DFT results

[LDA (VWN)] Ga2AsBi (P-4m2), at 1 GPa: density of states within about 0.2 eV of the Fermi level = 0.420 states/eV per atom, mean Fermi velocity = 9.671 10⁵ m/s
[r2SCAN] TiWN2 (P3m1): density of states within about 0.2 eV of the Fermi level = 0.181 states/eV per atom, mean Fermi velocity = 2.828 10⁵ m/s
[PBE] In2Ga4Se3S3, free-standing 2D crystal, uniaxial strain of +1.5% parallel to the shortest primitive vector: hole mass (harmonic mean over directions) = 2.605 m_e
[PBE] TiNbO4 (P-4m2), at the lattice parameters of ScNbO4: magnetic moment = 0.2 μB/atom
[PBE] FeS (R-3m): magnetic moment = 0.0 μB/atom
[LDA] Fe3CoPtNi (P3m1), -2.25% biaxial strain in the (0001) plane (remark: doubtful): shortest distance from Pt to its first shell of neighbours = 2.517 Å
[PBE] V3Mn (Cmmm): longest distance from Mn to its first shell of neighbours = 2.926 Å
[LDA] rhombohedral YOF: volume = 12 Å³/atom [lab value: volume 13.10 Å³/atom (diffraction)]